Calculated properties

With PBE0, we obtain for ZrWO5 (No. 107) (keeping the TiWO5 lattice) a calculated minimum vertical band gap of 3.714 eV.

Calculations on HfNb3N4 (No. 221) with MACE-MPA-0 (machine-learned potential) yield a shear modulus (VRH average) of 70.97 GPa, a modulus of elasticity (Hill average) of 197.9 GPa, an elastic tensor component C11 of 580.6 GPa, an elastic tensor component C12 of 176.9 GPa, an elastic tensor component C44 of 28.85 GPa and a Poisson's ratio (Voigt–Reuss–Hill average) of 0.394.

Calculations on HfCo4Al8 (No. 139) (+4.5% (110) biaxial strain) with DFT-LDA yield an electronic DOS in a window of about ±0.4 eV centered on the Fermi energy of 0.637 states/eV per atom.

Calculations on Ti4Co7Ge3Si3 (No. 160) (at a pressure of 4 GPa) with MACE-MPA-0 (machine-learned potential) yield a V/N of 12.4 Å³/atom.

With MACE-MPA-0 (machine-learned potential), we obtain for K4SbNbO6 (No. 143) (remark: without LO-TO splitting) a highest optical phonon frequency at Γ of 753 cm-1.

With PW91+SOC, we obtain for Al2AsSb (P-4m2) (+2% biaxial strain in the (001) plane) a calculated bandgap of 0.52 eV.

Calculations on SnGe3SSe3 (No. 6) with DFT-LDA yield a hole conductivity effective mass (directional harmonic mean) of 0.305 m_e.

With DFT-LDA, we obtain for zinc-blende GaSb (F-43m) (remark: without LO-TO splitting) a highest optical phonon frequency at Γ of 228 cm-1. In the lab, GaSb (F-43m) shows a highest zone-centre phonon of 225.6 cm⁻¹ (zinc blende, Raman scattering).

Calculations on TiV2NbO8 (No. 12) (+2.4% (010) biaxial strain) with GGA-PBE yield a V/N of 11.2 Å³/atom.

Calculations on LiYZn6P5 (No. 107) with DFT-LDA yield a V/N of 16.7 Å³/atom.

With r²SCAN, we obtain for Pd2PtCo3O6 (No. 12) a V/N of 10.2 Å³/atom.

Calculations on Ba2SeS (P4/mmm) (+3.6% biaxial strain in the (001) plane, other dimensions held) with MACE-MPA-0+D3(BJ) (machine-learned potential) yield an E_strain of 28.45 meV per atom and an average in-plane stress (σ_xx + σ_yy)/2 (tensile > 0) of 3.338 GPa.